First-principles data

compound  symmetry  system  functional  calculated electronic band gap [eV]  experiment
aluminum tetraoxycarbide  Cmc21  (001) in-plane biaxial strain of +2%, no out-of-plane cell relaxation  GW (G0W0@PBEsol)  5.6  -
C15 ZrZn2  Fd-3m  -  LDA  0.0  band gap = 0 eV (a metal, no gap)